First-principles data

crystal; symmetry; system; method; remark; calculated energy gap [eV]; experiment
Ba4Zr3TiO12; P4/mmm; under an applied pressure of 4 GPa; r²SCAN+rVV10; -; 2.26; -
Bi2O2Se; I4/mmm; +1.5% uniaxial strain along [100]; HSE06; -; 0.98; -
CuTaNbSb3; I212121; -; HSE06; -; 0.00; -
HfSn4Se10; P-3m1; ε_biax = -0.75% in the (0001) plane; HSE06@PBE; -; 1.16; -
Si5C3; P-4m2; -; r2SCAN; -; 0.00; -
CdPb4S4Se; R3m; using the MgPb4S4Se cell parameters; mBEEF; -; 0.91; -
Li2AgF3; P-3m1; -; HSE06; -; 3.90; -
AlB4NP4; R3m; under an applied pressure of 20 GPa; HSE06; -; 0.00; -
Sc3Cu2Zn; P4/mmm; -; r²SCAN+SOC; -; 0.00; -
Ga4BAs2Sb3; Imm2; -; r²SCAN-L; -; 0.35; -
CaLaCuAsP; Cm; -; HSEsol; -; 0.56; -
Co3Pt4Cu5; P3m1; +1.5% uniaxial strain along [11-20], other dimensions held; HISS; -; 0.00; -
C4H20B4Cl2N2O6; P-1; -; HSE06+D3; -; 5.41; -
Cd2Zn2SeTe3; P3m1; -; vdW-DF3-opt2; doubtful: the gap is so narrow that the bands may be crossed or inverted; 0.03; -
CuPtNiGa; P4/nmm; -; HISS; -; 0.00; -
Y4SeO2; R-3m; -; r²SCAN+D3(BJ)-ATM; -; 0.00; -
Mo2WNi3AlGe2; Pm; -; PBEsol; -; 0.00; -
BiS2; C2/m; +1.6% strain applied along the [001] axis; rev-vdW-DF2; -; 1.00; BiS2 (monoclinic high-pressure phase, C2/m): band gap = 1.1 eV (powder, UV-Vis-NIR spectroscopy)
NbIrCoCu; F-43m; -; MS-PBEl; -; 0.00; -
S; P21/c; -; B1WC; -; 3.31; S (Fddd): band gap = 2.5 eV
Cd2Hg2ZnTe5; I-4m2; -; B3PW91; -; 1.10; -
rhombohedral BiAlO3; R3c; +1% biaxial strain in the (11-20) plane; DD-r²SCANH; -; 4.78; -
WAlO4; Cmmm; -; r2SCAN; -; 0.00; -
MgRh2S4; Fd-3m; on the lattice of MnRh2S4; evGW0@r²SCAN; -; 1.63; -
MoRh6Ga; P4/mmm; -; HSE06; -; 0.00; -
GaSiO3; P-31m; +0.75% shear, axes [1-100] and [0001]; HSE12; -; 5.87; -
Zn3PrBi2; P-3m1; -; HSE06; -; 0.00; -
VFe4AlSi2; R3m; R3m ordering, 25% unlike pairs; vdW-DF2; -; 0.00; -
ZnCdMnNbO6; P1; AFM stacking of FM (100) layers; HSE06; -; 3.13; -
CoAg6Al; P4/mmm; ε_biax = +1.5% in the (001) plane; PBEsol; -; 0.00; -
InGeBi; Cm; using the InGeSb cell parameters; HSE06; -; 0.00; -
Mn4FePtNi4; P4/m; -; LDA; -; 0.00; -